Q: What does PET-OMat-S (machine-learned potential) give for NaAsS2 in R-3m?
A: The cell volume per atom is 21 Å³/atom.
Experimentally, NaAsS2 (P21/c) has a volume of 23.13 Å³/atom (diffraction).

Q: What does DFT-LDA give for GeSiN2O in Cc?
A: The cell volume per atom is 13 Å³/atom.

Q: What does DFT (PBEsol) give for HfTaAg in P4/nmm?
A: The cell volume per atom is 18 Å³/atom.

Task: estimate the DFT-LDA result for TaAs2 (tantalum diarsenide) in P6422.
Answer: cell volume per atom 16 Å³/atom

Q: What does DFT (PBEsol) give for MgSc2Ir in Fm-3m?
A: The cell volume per atom is 18 Å³/atom.

Task: estimate the MACE-MPA-0 (machine-learned potential) result for chalcopyrite zinc germanium diphosphide.
Answer: cell volume per atom 21 Å³/atom
Experimentally, it has a volume of 20.05 Å³/atom (diffraction).

Q: What does r2SCAN+SOC give for InAl2B2As5 in Imm2?
A: The cell volume per atom is 20 Å³/atom.

Task: estimate the r2SCAN meta-GGA result for TlAg2InCl6 in R-3.
Answer: cell volume per atom 29 Å³/atom

Q: What does r2SCAN+SOC give for ordered Si0.4375Ge0.5625 in P3m1?
A: The cell volume per atom is 22 Å³/atom.

Q: What does r2SCAN meta-GGA give for hcp lutecium (biaxially strained by +3% in the (11-20) plane)?
A: The cell volume per atom is 30 Å³/atom.
Experiment gives unstrained Lu (P63/mmc) a volume of 29.69 Å³/atom (diffraction).

Task: estimate the r2SCAN meta-GGA result for L12 Mn3Ge in Pm-3m (-1.2% uniaxial strain along [001]).
Answer: cell volume per atom 13 Å³/atom

Q: What does r2SCAN meta-GGA give for MgGa3 in Pm-3m?
A: The cell volume per atom is 18 Å³/atom.

Task: estimate the optB88-vdW result for RbCdYBr3Cl3 in P1 (remark: doubtful: it relaxed to a cell whose proportions differ from the given one's by over 8%).
Answer: cell volume per atom 34 Å³/atom

Q: What does PET-OMAD-S (machine-learned potential) give for Hf3TiCN3 in Pmmm?
A: The cell volume per atom is 11 Å³/atom.

Q: What does SOGGA11 give for ScZr3O in Pm-3m?
A: The cell volume per atom is 19 Å³/atom.

Q: What does SevenNet-0 (machine-learned potential) give for NaScSe2 in P-3m1?
A: The cell volume per atom is 24 Å³/atom.